Computed values

r²SCAN+rVV10 run on NaH₂BS₃O₁₂ in C2 finished: magnetic moment = 0.00 Bohr magnetons per atom
r²SCAN+U run on NiFe2O4 in Pmma finished: ρ = 5.23 g/cm3, energy above the convex hull of competing phases = 59 meV per atom [lab value: NiFe2O4 (spinel, Fd-3m): density 5.37 g/cm³ (X-ray density)]
DFT (r2SCAN) run on L21 Ni₂MnSi finished: compression modulus = 195 GPa
DFT (r2SCAN) run on MnIn₂SnP₄ (manganese indium tin phosphide) in I-4 finished: compression modulus = 66 GPa
DFT (PBE) run on Lu-Ir-In compound LuIrIn₅ in P4/mmm finished: formation energy per atom = -0.29 eV/atom
DFT (PBEsol) run on LiBe5H11 in C2221 finished: mean atomic volume = 7.8 Å³/atom
DFT (PBE) run on HgTe (mercuric telluride) in Pa-3 finished: mean atomic volume = 33.4 Å³/atom [lab value: HgTe (F-43m): volume 33.85 Å³/atom (diffraction)]
DFT (PBE) run on YMnGe in Pnma finished: formation energy per atom = -0.53 eV/atom
PBEsol+DMFT at 600 K with a fixed double counting run on Mn3Ti3O8 in P21/c, double counting: fixed, kelvin: 600 finished: smaller of the magnetic-ion shares of the valence and conduction band edge states in DMFT, taken as 0 when no gap exists or a wide band sets it = 0.0 %
DFT (PBE) run on Li-Rh-Be compound Li₂Rh₂Be₁₅ in P-6m2 finished: mean atomic volume = 9.1 Å³/atom
DFT (PBE) run on Pr-Zn compound PrZn in Pm-3m finished: ρ = 6.67 g/cm3, energy above the convex hull of competing phases = -32 meV per atom, N(E_F) = 1.10 per eV per atom
DFT (r2SCAN) run on TiCrH₄ (titanium chromium hydride) in I4₁/amd finished: ρ = 4.19 g/cm3, energy above the convex hull of competing phases = 6 meV per atom, atomisation energy per atom = 3.19 eV/atom, N(E_F) = 0.27 per eV per atom